palladium (Pd) (space group Fm-3m) was studied in PBE, where its average volume per atom equals 15.3 Å3/atom. When it is measured, the volume is 14.71 Å³/atom (diffraction).
ordered Cd0.2Hg0.2Zn0.6S (space group R3m) (biaxially strained by -0.8% in the (0001) plane) was studied in PET-OMat-S (machine-learned potential), where its energy relative to the unstrained structure equals 0.946 meV per atom and its average of the two in-plane principal stresses (tension taken as positive) equals -0.862 GPa.